Within PBEsol+D3, rutile ZnF2 (P42/mnm) is found to have an average volume per atom of 11 Å^3/atom. Experimentally, ZnF2 (P42/mnm) has a volume of 11.55 Å³/atom (diffraction).
zinc-blende GaSb (F4̄3m, cubic) (at 3 GPa) was studied in LDA, where its average volume per atom equals 26 Å^3/atom.